HSE06@PBE predicts that Ga2Se3 (P6122) (at 3 GPa) has a computed minimum direct band gap of 2.189 eV. As measured, Ga2Se3 (α, sphalerite, F-43m) at ambient pressure has a smallest direct gap of 2.1 eV.
HSEsol predicts that ordered Sb2Se1.5Te1.5 (P-1) (+2% biaxial strain in the (001) plane, other dimensions held) has a computed minimum direct band gap of 0.154 eV.
DFT (LDA) predicts that delafossite CuInO2 (R-3m) (-3% uniaxial strain along [0001]) has a computed minimum direct band gap of 1.081 eV.
DFT-PBE gives Li2TaVO6 (R-3) (on the lattice of Li2TaAsO6) a computed minimum direct band gap of 1.535 eV.
DFT-HSE06 gives B6P (R-3m) (+1% uniaxial strain along [0001], other dimensions held) a computed minimum direct band gap of 3.503 eV.
HSE06@PBE gives AgHgAsS3 (Cc) a computed minimum direct band gap of 2.260 eV. As measured, it has an optical gap of 1.9 eV (at an unstated temperature).
DFT-PBEsol gives Ga3PAs2 (P3m1) a computed minimum direct band gap of 0.771 eV.
DFT-PBE gives Sb2Se2Te (R-3m) (+3% biaxial strain in the (0001) plane) (remark: doubtful: the gap is so narrow that the bands may be crossed or inverted) a computed minimum direct band gap of 0.079 eV.
HSE06@PBE gives ordered Ge0.5Si0.5O2 (C2221) a computed minimum direct band gap of 6.142 eV.
LDA (VWN) predicts that LiBr (Fm-3m) (on the lattice of LiCl) has a computed minimum direct band gap of 5.870 eV. In the lab, unstrained LiBr (rock salt, Fm-3m) shows a band gap of 7.6 eV (mostly low-temperature values).
DFT-PBEsol predicts that TaNb2AsO10 (P4mm) has a computed minimum direct band gap of 0.926 eV.
HSE06@PBE predicts that Ge2Bi2Te5 (Cm) (-1% uniaxial strain along [010]) has a computed minimum direct band gap of 0.604 eV.